DFT results

In4GaSb2As3 (space group Cm), -1% biaxial strain in the (100) plane; GGA-PBEsol; V/N 28.9 A^3/atom
Ca2CoCuO4 (space group Immm), Immm order with 50% unlike pairs; GGA-PBEsol; V/N 11.9 A^3/atom
Mn4IrPdNi2 (space group Cmmm), at 10 GPa; PET-OMat-S (machine-learned potential); V/N 11.4 A^3/atom
Pb3SnHgTe5 (space group R3m); HSE; V/N 32.8 A^3/atom
TaMo15 (space group Pm-3m), +1% biaxial strain in the (001) plane; GGA-PBEsol; V/N 15.6 A^3/atom
Sc3Ni2Cu (space group P-3m1); HSE; V/N 16.2 A^3/atom
Ga2In2PAs3 (space group No. 35); r²SCAN; V/N 24.8 A^3/atom
C3H3IO2 (space group No. 64), pressure: 1.5 GPa; SevenNet-0+D3(BJ) (machine-learned potential); V/N 11.8 A^3/atom [lab value: C3H3IO2 (Cmce) at ambient pressure: volume = 13.97 Å³/atom (213 K, diffraction)]
VTa2TiC4 (space group No. 160); r²SCAN; V/N 10.4 A^3/atom
CuNi4Pt5 (space group No. 123); LDA (remark: doubtful); V/N 12.5 A^3/atom
GaIr2LaSi (space group No. 107); rMS-RPBEl; V/N 18.1 A^3/atom
GaPtTiLi (space group No. 216); TM; V/N 13.9 A^3/atom